Computed values

crystal & symmetry & system & method & remark & volume [Å³/atom] & experiment \\
\hline
AlPtCoTi & #216 & [001] axis strained uniaxially by -1.2% & EAM (force field) & - & 14.9 & - \\
Pt2Zr3Si4 & #12 & - & DFT (LDA) & - & 16.1 & - \\
HfCdF6 & #148 & pressurized to 6 GPa & DFT-PBEsol & - & 13.2 & - \\
PdZrSc2 & #123 & - & DFT-r2SCAN & - & 20.8 & - \\
Co7Cr & #123 & under biaxial strain of -1.5% in the (001) plane & MEAM (force field) & - & 10.9 & - \\
CrNi2Al & Pm-3m & - & DFT-PBEsol & not the ground state & 11.7 & - \\
CsKO2 & C2/c & - & DFT-PBEsol & - & 22.3 & - \\
Cd3HgS3Te & #156 & - & DFT-r2SCAN & - & 27.9 & - \\
Ir8Mg & #139 & - & GFN1-xTB (tight binding) & - & 15.5 & - \\
CoNbGe & #62 & [001] axis strained uniaxially by +2.25% & PET-MAD-S 1.6 (machine-learned potential) & - & 14.1 & - \\
Ruddlesden–Popper Ti2Sr3O7 & #139 & - & MACE-MPA-0+D3(BJ) (machine-learned potential) & - & 13.0 & volume 12.92 Å³/atom (diffraction) \\
CdGa4As4Se & R3m & +3% uniaxial strain along [11-20] & DFT-PBEsol & - & 24.0 & - \\